First-principles data

Crystal  Symmetry  Case  experimental value  Functional  Result
Y2InN3  P-3m1  on the lattice of Sc2InN3  -  SCAN  CBM effective mass 0.41 mₑ
wurtzite aluminium nitride  -  at 6 GPa  AlN (P63mc) at ambient pressure: electron mobility = 426 cm²/(V s); AlN (wurtzite, P63mc) at ambient pressure: hole mobility = 14 cm²/(V s) (highest value), hole mobility = 14 cm²/(V s) (300 K, intrinsic)  PBEsol on HSE06 bands + spin-orbit coupling  directionally averaged electron mobility at room temperature 688.1 cm2/V·s; electron mobility (⊥ c, 300 K) 806.1 cm2/V·s; c-axis electron mobility at room temperature 451.9 cm2/V·s; μp at room temperature (isotropic average) 64.17 cm2/V·s; hole drift mobility μp (⊥ c, T = 300 K) 26.51 cm2/V·s; 300 K hole mobility along the crystallographic c axis 139.5 cm2/V·s
TiHfSi  F-43m  -  -  PET-OMat-S (machine-learned potential)  E_form 0.5 eV per atom
MgAl2O4 spinel  Fd-3m  -  volume = 9.45 Å³/atom (diffraction)  PET-OMat-S (machine-learned potential)  average volume per atom 10 A^3/atom